Simulation summary

compound & space group & case & method & remark & result & experimental value \\
\hline
hexagonal Mn3Sn & P63/mmc & - & DFT (LDA) & - & largest spin moment on one atom 1.817 μB & ordered moment = 3 μB (for Mn, by neutron diffraction) \\
trigonal Al2InN3 & P3m1 & neutral missing In atom (site 1 of 2), 36-atom supercell, elemental reference states & DFT (PBE) & doubtful: it includes the strain energy of another functional's geometry & formation energy 4.8 eV & - \\
2H-stannic sulfide & - & atomically thin sheet, 2-layer slab & DFT (LDA) & - & electron effective mass 0.38 electron masses & - \\
HfZr3CN3 & P3m1 & - & DFT (r2SCAN) & - & formation energy -1.7 eV per atom & - \\